Simulation summary

## CaSrNa₂Sb₂ (P4̄m2, No. 115), superlattice with a 1 + 1 repeat
vdW-DF results
remark: doubtful: it includes the strain energy of another functional's geometry
formation energy per atom: -0.89 eV per atom

## Pb₂AgCuNi₄ (P2₁/m, No. 11), superlattice with a 2 + 2 repeat
r2SCAN results
formation energy per atom: 0.20 eV per atom

## NiCoPdPt₃Si₃Ge₃ (Pm, No. 6), superlattice with a 1 + 1 repeat
HSE06 results
formation energy per atom: -0.44 eV per atom

## Al₂SeSBrCl (Pm, No. 6), superlattice with a 2 + 2 repeat
PET-OMAD-S+D3(BJ) (machine-learned potential) results
formation energy per atom: -1.17 eV per atom

## Pt₂B (P4/mmm, No. 123)
LDA results
remark: doubtful: it includes the strain energy of another functional's geometry
formation energy per atom: -0.09 eV per atom

## ZrSrN₂ (R3̄m, No. 166)
RPA@r2SCAN results
formation energy per atom: -1.47 eV per atom

## eta carbide (Fe₂C)
PBEsol results
formation energy per atom: -0.04 eV per atom
experiment: Fe2C (phase not stated): formation enthalpy = 20.6 kJ/mol (298 K)

## ordered Ta₀.₅Nb₀.₅Pd (Pccm, No. 49), superlattice with a 2 + 2 repeat
HSE06 results
formation energy per atom: -0.45 eV per atom

## PtCoRuTa (Pmmm, No. 47)
RPA@r2SCAN results
formation energy per atom: -0.43 eV per atom

## CuAu-ordered copper indium sulfide
PET-MAD-S 1.6 (machine-learned potential) results
formation energy per atom: -0.66 eV per atom
experiment: CuInS2 (I-42d): formation enthalpy = -222 kJ/mol, or -0.574 eV per atom (give or take 0.034, from 902 to 1,110 K, by Knudsen-cell mass spectrometry)

## Ru₂Mn₂ScLuGe₄ (C222, No. 21)
MACE-MPA-0 (machine-learned potential) results
formation energy per atom: -0.53 eV per atom

## Au3PdIn (P3m1)
r2SCAN-L results
remark: doubtful: it includes the strain energy of another functional's geometry
formation energy per atom: -0.10 eV per atom

## SnGeSi₂C₂ (I4̄m2, No. 119), superlattice with a 1 + 1 repeat
r2SCAN results
formation energy per atom: 0.45 eV per atom

## ThSi2-type YSi2 (I41/amd)
r2SCAN results
formation energy per atom: -0.58 eV per atom

## Au2InSn (P-6m2), 3 + 3 superlattice
r2SCAN results
formation energy per atom: -0.21 eV per atom

## CdMgTeSe (Cm, No. 8), superlattice with a 2 + 2 repeat
AM05 results
remark: doubtful: it includes the strain energy of another functional's geometry
formation energy per atom: -0.68 eV per atom

## ordered ZrSi₀.₅Ge₁.₅ (Amm2, No. 38)
HSE06 results
formation energy per atom: -0.34 eV per atom

## ordered AlSe₀.₅S₀.₅ (Cmmm, No. 65), superlattice with a 1 + 1 repeat
rSCAN results
remark: doubtful: it includes the strain energy of another functional's geometry
formation energy per atom: -0.72 eV per atom

## NbIr3 (Pm-3m)
LDA results
formation energy per atom: -0.64 eV per atom

## NbTiMoCo (P4mm)
LDA results
remark: doubtful: it includes the strain energy of another functional's geometry
formation energy per atom: -0.18 eV per atom

## C15 V₂Zr
vdW-DF2 results
formation energy per atom: 0.04 eV per atom

## Ta4VWMn2 (P4/mmm), 2 + 2 superlattice
r2SCAN results
formation energy per atom: -0.05 eV per atom

## SnZrS₂TeSe (Cc, No. 9), superlattice with a 1 + 1 repeat
SevenNet-l3i5 (machine-learned potential) results
formation energy per atom: -0.79 eV per atom

## YSiGe (P6/mmm, No. 191), superlattice with a 1 + 1 repeat
mBEEF results
remark: doubtful: it includes the strain energy of another functional's geometry
formation energy per atom: -0.46 eV per atom

## Mg2YSiGe (Cmmm), 1 + 1 superlattice
rSCAN results
remark: doubtful: it includes the strain energy of another functional's geometry
formation energy per atom: -0.46 eV per atom

## AgTi₂Zr₂ (Cmmm, No. 65), superlattice with a 1 + 1 repeat
r2SCAN results
formation energy per atom: 0.02 eV per atom

## MoTaC₂ (P6̄m2, No. 187), superlattice with a 3 + 3 repeat
PBEsol results
formation energy per atom: -0.22 eV per atom

## MoVGe₄ (Cmmm, No. 65), superlattice with a 1 + 1 repeat
RPA@r2SCAN results
formation energy per atom: -0.13 eV per atom

## Ga₂ZnCuZr₂Hf₂ (R3̄m, No. 166), superlattice with a 2 + 2 repeat
optB88-vdW results
remark: doubtful: it includes the strain energy of another functional's geometry
formation energy per atom: -0.29 eV per atom

## Sn₂Cr₃V₃ (R32, No. 155), superlattice with a 1 + 1 repeat
rVV10 results
remark: doubtful: it includes the strain energy of another functional's geometry
formation energy per atom: 0.11 eV per atom

## MnCuNaTe₂ (P3m1, No. 156)
BEEF-vdW results
formation energy per atom: -0.40 eV per atom

## Hg₃S₂Se (Cc, No. 9)
r2SCAN results
remark: doubtful: two programs disagree under PBEsol
formation energy per atom: -0.21 eV per atom